Calculated properties

At the r²SCAN level, TlPN2 in Fd-3m (constrained to the CsPN2 lattice) shows a lowest optical phonon at the zone centre (negative if imaginary) of -149.7 cm⁻¹.
At the r²SCAN level, Ta4Au in Fmmm shows a volume of 17.8 Å³/atom.
At the LDA level, Sn2Si3 in Imm2 shows a density of states within about 0.4 eV of the Fermi level of 0.109 states/eV per atom.
At the GGA-PBEsol level, NaTaO2 in P63/mmc shows a hole mass (harmonic mean over directions) of 0.629 m_e, a shear modulus (Hill average) of 113.3 GPa, a Young's modulus (Hill average) of 276.6 GPa, an elastic constant C11 of 411.4 GPa and an elastic constant C12 of 112.2 GPa.
At the HSE level, Rh2As2SeS in P21 shows a calculated band gap of 1.68 eV.
According to HSE, Ba2N2Br in C2/c (under uniaxial strain of -2.4% in the [100] direction) has a density of states within about 0.2 eV of the Fermi level of 0.162 states/eV per atom, an energy relative to the unstrained cell of 2.159 meV/atom and a uniaxial stress, positive in tension of -1.127 GPa.
At the SevenNet-l3i5 (machine-learned potential) level, CdGaSbSe in R3m shows a shear modulus (Hill average) of 15.90 GPa, a Young's modulus (Hill average) of 41.88 GPa, an elastic constant C11 of 60.08 GPa, an elastic constant C12 of 27.04 GPa, an elastic constant C13 of 24.72 GPa and an elastic constant C33 of 70.10 GPa.
At the PBE0-1/3 level, NbNO in I41md shows a calculated band gap of 3.42 eV. When NbNO (P21/c) is measured, the band gap is 2.1 eV (film).
At the PET-OMAD-S (machine-learned potential) level, AgIn in P-1 shows a volume of 20.3 Å³/atom.
At the MACE-MPA-0 (machine-learned potential) level, Au2SiS3 in Cmc21 (remark: without LO-TO splitting) shows a top optical phonon of 452 cm-1.
According to r²SCAN, In3Ga3Sb2AsP3 in Cm has an energy of formation of -0.30 eV/atom.
At the HSE level, NiZnSn2O6 in R3 shows a hole mass (harmonic mean over directions) of 2.020 m_e and a largest spin moment on one atom of 1.760 μB.
At the r²SCAN level, CuAgGa2O4 in P2/m shows a bulk modulus of 166 GPa.
At the SevenNet-0 (machine-learned potential) level, VIrPd in P63/mmc shows an elastic constant C11 of 218.5 GPa, an elastic constant C12 of 282.0 GPa, an elastic constant C13 of 134.7 GPa, an elastic constant C33 of 412.3 GPa and an elastic constant C44 of 18.12 GPa.
According to GGA-PBEsol, AgCuF6 in R-3 (-1.2% biaxial strain in the (11-20) plane) (remark: doubtful: two programs disagree under PBEsol) has a calculated band gap of 0.18 eV.
According to Tersoff (force field), GaN in R3m (under 5 GPa) has a volume of 11.1 Å³/atom. Measurements on GaN (P63mc) at ambient pressure find a volume of 11.52 Å³/atom (diffraction).
According to MACE-MPA-0 (machine-learned potential), Ag2Zn in I4/mmm (biaxial ε∥ = -1.2%, (100) plane) (remark: without LO-TO splitting) has a top optical phonon of 153 cm-1.
According to HSE, SiGe4C in P3m1 (at 6 GPa) has a volume of 17.6 Å³/atom.
According to MS0, Y2ZnIn in P4/mmm (under uniaxial strain of -1.2% in the [001] direction) has a density of states within about 0.2 eV of the Fermi level of 0.658 states/eV per atom, a mean Fermi velocity of 3.629 10⁵ m/s, an energy relative to the unstrained cell of 0.746 meV/atom and a uniaxial stress, positive in tension of -0.856 GPa.
According to r²SCAN, Na2LaScSeS3 in Pm has a calculated band gap of 2.26 eV.
At the B3LYP level, Li2SiSe3 in Imm2 shows a volume of 23.5 Å³/atom.
According to GGA-PBEsol, Ti4MgC2P in P-6m2 has a volume of 13.8 Å³/atom.
At the r²SCAN level, SnGeO4 in Cmmm (biaxial ε∥ = +1.5%, (001) plane) shows an energy relative to the unstrained cell of 4.998 meV/atom and a mean in-plane stress, positive in tension of 5.252 GPa.
At the optB86b-vdW level, LaTaSi in P4/nmm shows a volume of 22.6 Å³/atom.